DFT results

Nb3V2Ge in C2/m / r²SCAN (remark: the magnetic order is undecided) / magnetic moment: 0.00 μB/atom
rhombohedral BaCaPd2O5 in R3 / r²SCAN / volume: 15.2 Å³/atom
S in I222 / rev-vdW-DF2 / volume: 26.6 Å³/atom [experiment: S (Fddd): volume = 25.78 Å³/atom (diffraction)]
triclinic EuPtTiTe5 in P-1 / r²SCAN / formation energy: -0.83 eV/atom
Ir3Pt2P2 in C2/m / r2SCAN+rVV10 / volume: 14.7 Å³/atom
TaOI2Br in C2/m / r2SCAN+rVV10 / volume: 29.2 Å³/atom
In2V2Te5 in P3m1 / r2SCAN+rVV10 / density: 6.17 g/cm³ / energy above competing phases: 91 meV/atom / cohesive energy: 3.51 eV/atom / states at Fermi level: 0.43 per eV per atom
hexagonal SbO2 in P-6m2 / r²SCAN / formation energy: -1.28 eV/atom [experiment: Sb2O4 (phase not stated): formation enthalpy = -895 kJ/mol (298 K)]
orthorhombic PrNiGe3(101) in Cmmm, non-spin-polarized / r²SCAN / work function: 3.69 eV
triclinic SiAs2S5 in P-1 / r2SCAN+rVV10 / density: 2.93 g/cm³ / energy above competing phases: 11 meV/atom / cohesive energy: 3.67 eV/atom
RhSiSe3Cl in P21/m / r2SCAN+rVV10 / calculated band gap: 1.09 eV
monoclinic MgReN3 in C2/c / r²SCAN / formation energy: -0.41 eV/atom